tetragonal PdPtNi<sub>2</sub> [P4/mmm]
functional: PBEsol
formation energy: 0.0 eV atom⁻¹

famatinite Cu<sub>3</sub>SbS<sub>4</sub>
functional: BLYP
formation energy: -0.2 eV atom⁻¹
observed: formation enthalpy = -248 kJ/mol (powder, 298 K, EMF)

trigonal KLiBe<sub>2</sub>As<sub>2</sub> [P-3m1]
functional: mBEEF
formation energy: -0.5 eV atom⁻¹

ScNaTe2 [R3m]
functional: SevenNet-0 (machine-learned potential)
formation energy: -1.2 eV atom⁻¹

monoclinic CsCu<sub>2</sub>Cl<sub>2</sub>I [P2<sub>1</sub>/m]
functional: PBEsol
formation energy: -1.0 eV atom⁻¹

rhombohedral Pb<sub>2</sub>LaTaO<sub>6</sub> [R-3]
functional: SevenNet-0 (machine-learned potential)
formation energy: -2.4 eV atom⁻¹

Sr4SbAs [Cmcm]
functional: rSCAN
remark: doubtful: it includes the strain energy of another functional's geometry
formation energy: -1.0 eV atom⁻¹

In4NP2As [P-4m2]
functional: PBEsol
formation energy: -0.1 eV atom⁻¹

orthorhombic Sc<sub>2</sub>InF<sub>7</sub> [Cmmm]
functional: r2SCAN
formation energy: -3.8 eV atom⁻¹

chalcopyrite AgTlSe<sub>2</sub>
functional: PBEsol
formation energy: -0.1 eV atom⁻¹

rhombohedral ordered Zr<sub>0.75</sub>Ti<sub>0.25</sub>S<sub>2</sub> [R-3m]
functional: r2SCAN
remark: doubtful: it includes the strain energy of another functional's geometry
formation energy: -1.7 eV atom⁻¹

orthorhombic In<sub>4</sub>BSb<sub>5</sub> [Imm2]
functional: PET-OMAD-S (machine-learned potential)
formation energy: 0.1 eV atom⁻¹

rhombohedral LaNiZnSi [R3m]
functional: r2SCAN
formation energy: -0.5 eV atom⁻¹

hexagonal Sc<sub>2</sub>AlN [P6<sub>3</sub>/mmc]
functional: HSE06
formation energy: -1.2 eV atom⁻¹

tetragonal Ga<sub>2</sub>Te<sub>2</sub>Se [I4<sub>1</sub>md]
functional: revTPSS
remark: doubtful: it includes the strain energy of another functional's geometry
formation energy: -0.3 eV atom⁻¹

ScHfN [P-6m2]
functional: LDA
formation energy: -1.5 eV atom⁻¹

tetragonal BaAuGe<sub>3</sub> [I4mm]
functional: WC
formation energy: -0.5 eV atom⁻¹

WCdInF6 [P312]
functional: LAK
remark: doubtful: it includes the strain energy of another functional's geometry
formation energy: -2.3 eV atom⁻¹

tetragonal SrCaLa<sub>2</sub>Cu [P4/mmm]
functional: HSE06
formation energy: 0.1 eV atom⁻¹

trigonal NbPt<sub>2</sub>S<sub>3</sub>Se<sub>3</sub> [P3m1]
functional: rVV10
formation energy: -0.5 eV atom⁻¹

trigonal CaNi<sub>2</sub>PdZn<sub>2</sub> [P-3m1]
functional: RPA@r2SCAN
formation energy: -0.3 eV atom⁻¹

orthorhombic CuSn<sub>4</sub> [Ccce]
functional: r2SCAN
formation energy: 0.1 eV atom⁻¹

Mg2Sc2MoWO8 [C2/m]
functional: r2SCAN
remark: not the ground state; doubtful: the cells may be in different spin or electronic states, so their differences needn't come from the stated change
formation energy: -2.8 eV atom⁻¹

rhombohedral Hg<sub>3</sub>Pb<sub>2</sub>Se<sub>5</sub> [R3m]
functional: optPBE-vdW
formation energy: -0.2 eV atom⁻¹

monoclinic ordered Hf<sub>0.5</sub>Zr<sub>1.5</sub>O [C2/m]
functional: PBEsol
formation energy: -1.9 eV atom⁻¹

RbK2ReO4 [I-4]
functional: r2SCAN+rVV10
formation energy: -1.8 eV atom⁻¹

trigonal ordered CGe<sub>3.5</sub>Si<sub>1.5</sub> [P3m1]
functional: r2SCAN
formation energy: 0.4 eV atom⁻¹

monoclinic Nb<sub>2</sub>Ru<sub>2</sub>CN [Pm]
functional: r2SCAN+SOC
formation energy: -0.2 eV atom⁻¹

tetragonal Au<sub>2</sub>Bi<sub>2</sub>O<sub>2</sub>SSe [P4mm]
functional: PBEsol
remark: doubtful: it includes the strain energy of another functional's geometry
formation energy: -0.5 eV atom⁻¹

AlAsO4 [F-43m]
functional: HSE06
formation energy: -2.1 eV atom⁻¹
observed: AlAsO4 (P3121): formation enthalpy = -1431.1 kJ/mol (298.15 K)

PtSiGe [Pmn21]
functional: PBEsol
formation energy: -0.4 eV atom⁻¹

In2SbS [P4/mmm]
functional: r2SCAN
formation energy: -0.3 eV atom⁻¹